Computed values

With PBEsol, we obtain for BaPt2CuAgAu (space group Pma2) (2 + 2 superlattice) a heat of formation of -0.32 eV per atom.

With HSE06, we obtain for Al2Se3 (space group Imm2, #44) a density of 3.789 g/cm3, a mean nearest-neighbor separation of 2.363 angstrom, a cell length a of 3.850 angstrom, a lattice parameter b of 11.67 angstrom, a length of lattice vector c of 5.672 angstrom and a mean bond length at the Al site for 4-fold coordination of 2.406 angstrom. Measurements on Al2Se3 (defect wurtzite, P63mc) find a density of 3.91 g/cm³.

With PBEsol+SOC, we obtain for SmMnGa (space group P4/nmm, #129) an average DOS within approximately ±0.4 eV of the Fermi level of 2.882 states/eV per atom, a maximum site-projected spin moment of 5.454 μB and a largest absolute orbital contribution to an atom's magnetic moment of 1.874 μB.

Calculations on TiCuAu (space group P6/mmm, #191) (1 + 1 superlattice) with HSE06 yield a calculated band gap of 0.00 eV.

Calculations on CoAuCuIn (space group P42/mmc, #131) with HSE06 (remark: not the ground state; doubtful: it includes the strain energy of another functional's geometry) yield a heat of formation of 0.25 eV per atom.

Calculations on a two-dimensional (2D) nanosheet of Te2As2S (two layers, parallel, Te over S) with rVV10 yield a VBM depth below vacuum of 5.07 eV.

Calculations on post-perovskite MgGeO3 (space group Cmcm, #63) with evGW0@r2SCAN yield an E_onset (α = 10 μm⁻¹) of 6.704 eV, a reflectance (589 nm) of 8.170 %, a RI at 589 nm of 1.800, a k (589 nm) of 0.000, a RI at 193 nm of 2.047 and a k (193 nm) of 0.121. When MgGeO3 (phase not stated) is measured, the refractive index is 1.759 (at 589 nm, greatest principal value).

Calculations on NbMoW6 (space group Pmmm, #47) (1 + 1 superlattice) with PBEsol yield a cell volume per atom of 15.8 Å³ per atom.

Calculations on VPdPt (space group Pmmm, #47) (1 + 1 superlattice) with r2SCAN yield a θ_D^el of 372.7 K.

With PET-OMat-S (machine-learned potential), we obtain for GdScCu4 (space group Pmma, #51) (1 + 1 superlattice) a G_H of 21.29 GPa, an E_Hill of 59.02 GPa, a Poisson's ratio (Voigt–Reuss–Hill average) of 0.386, an aggregate compressional wave velocity V_P of 3.918 km/s, an aggregate shear-wave velocity V_S of 1.690 km/s and a θ_D^el of 221.3 K.

Calculations on HfNi4Ag (space group F-43m, #216) with r2SCAN yield a density of 11.25 g/cm3, a mean nearest-neighbor separation of 2.517 angstrom, a cell length a of 6.751 angstrom and a mean bond length at the Ag site for 16-fold coordination of 2.829 angstrom.

Calculations on HgGeBi2 (space group I-42d, #122) with BLYP (remark: doubtful: it includes the strain energy of another functional's geometry) yield a heat of formation of 0.14 eV per atom.

Calculations on ordered Ni2Al0.5Ga0.5SiGe2 (space group P1, #1) (2 + 2 superlattice) with r2SCAN yield a cell volume per atom of 13.9 Å³ per atom.

With PBEsol, we obtain for IrGa (space group Pnma) a cell volume per atom of 14.7 Å³ per atom. In experiments on IrGa (Pm-3m), the volume is 13.55 Å³/atom (diffraction).

With LDA, we obtain for RbGaAsH (space group P63mc, #186) (remark: doubtful: it includes the strain energy of another functional's geometry) a heat of formation of -0.42 eV per atom.

With GLLB-SC, we obtain for ZrSnSe2S2 (space group C2) (1 + 1 superlattice) a m_e* of 0.64 m_0.

Calculations on chalcopyrite MgSiP2 with HSE06 yield a calculated band gap of 2.01 eV. Experiment gives MgSiP2 (I-42d) a band gap of 2.34 eV (chalcopyrite, UV-vis-NIR transmittance).

Calculations on NbGa (space group I41/amd, #141) with GAM yield an average DOS within approximately ±0.4 eV of the Fermi level of 0.351 states/eV per atom.

With rev-vdW-DF2, we obtain for a two-dimensional (2D) nanosheet of GaTeSiAs (two layers, turned 180°, Te over Si) a calculated lowest direct bandgap of 0.833 eV.

Calculations on La2Ni4InPb (space group P2/m, #10) (2 + 2 superlattice) with PET-OMat-S (machine-learned potential) yield a bulk modulus of 73 GPa.

Calculations on UCo4Sn (space group F-43m, #216) with LDA yield an average DOS within approximately ±0.4 eV of the Fermi level of 1.322 states/eV per atom.

Calculations on Cd2Ga2O5 (space group R3m, #160) with MACE-MPA-0 (machine-learned potential) yield a heat of formation of -1.51 eV per atom.

With HSE06, we obtain for cubic SrTiO3 (remark: doubtful: two programs disagree under PBEsol) a reflectance (589 nm) of 14.43 % and a k (193 nm) of 1.533.

With PBEsol, we obtain for Sr2InSi (space group Amm2, #38) a heat of formation of -0.45 eV per atom.